HfSn3S8 (space group R-3m) was studied in optB88-vdW, where its calculated widest DOS gap near the Fermi level E_F equals 0.628 eV and its calculated ε(lowest unoccupied) − ε(highest occupied) equals 0.628 eV.

Within LDA, a (0001) slab of β-Sn3N4 (thickness t = 3.5 Å) is found to have a calculated lowest direct band-gap energy E_dir of 1.205 eV. In experiments on bulk Sn3N4 (γ, spinel, Fd-3m), the band gap is 1.55 eV.

Within PBEsol, Y3LuO6 (space group R3) is found to have a mean atomic volume of 14.1 A^3/atom.

Within r²SCAN, a (001) slab of TaW2 (space group Fmmm) (thickness t = 13.6 Å) is found to have an average DOS within approximately ±0.2 eV of the Fermi level of 0.603 states/eV per atom.

A 2D form of InBr3 (space group C2/m) (number of layers: 2) was studied in PBEsol+D3, where its calculated energy gap equals 2.63 eV.

Within PBEsol, a (100) slab of CsSrBr3 (space group Pnma) (thickness t = 8.4 Å) is found to have a calculated energy gap of 4.20 eV.

Within PBE, a neutral Nb vacancy in full-Heusler NbFe2Al (space group Fm-3m) (32-atom cell) is found to have an average outward relaxation of the first-neighbor shell around the defect of -0.044 Å and a largest displacement magnitude among host-lattice atoms of 0.044 Å.

A (111) slab of L12 Au3Ag (space group Pm-3m) (thickness t = 7.0 Å) was studied in PET-OMAD-S (machine-learned potential), where its surface energy σ equals 0.99 J/m².

Within WC, a thin film exposing the (11-20) face of AlBAs2 (~9 Å slab cut parallel to {110} of the cubic parent structure, with Sb occupying the outermost As sites) is found to have an electron affinity (EA) of 4.38 eV.

The (100) surface of WMo (space group Cmmm) (4.7 Å film) was studied in PBE (remark: doubtful: it includes the strain energy of another functional's geometry), where its surface energy σ equals 3.81 J/m².

A (11-20) slab of MgHgS2 (space group R3m) (thickness t = 6.1 Å) was studied in PBEsol+D3(BJ), where its electron affinity (EA) equals 3.83 eV.

Au3Ag3In2 (space group P2) was studied in PBEsol, where its average DOS within approximately ±0.4 eV of the Fermi level equals 0.291 states/eV per atom.

Within PBEsol, YInAl2O6 (space group R3) is found to have a lattice constant a of 5.270 Å, a lattice parameter c of 13.60 Å, a density of 5.385 g/cm³, a mean distance to the closest neighbouring atom of 1.981 Å and a mean nearest-neighbour (NN) distance of aluminum for a coordination number of 6 of 1.962 Å.

V5B2Si (space group I4/mcm) was studied in PBEsol, where its average DOS within approximately ±0.4 eV of the Fermi level equals 0.472 states/eV per atom.

Substitutional Cs on the Rb site in RbAu4In2 (space group I4/mcm) (1-in-4 replacement) was studied in PBE (remark: doubtful: it includes the strain energy of another functional's geometry), where its substitution energy equals 0.25 eV.

Within GFN1-xTB (tight binding), substitutional vanadium on the W site in WSe2 (space group P6_3/mmc) (doped at 1 in 8, biaxially strained by -4.5% in the (0001) plane) is found to have a calculated widest DOS gap near the Fermi level E_F of 0.575 eV and a calculated ε(lowest unoccupied) − ε(highest occupied) of 0.000 eV. Experiment gives undoped WSe2 (P63/mmc) a band gap of 1.25 eV (an indirect gap, at an unstated temperature).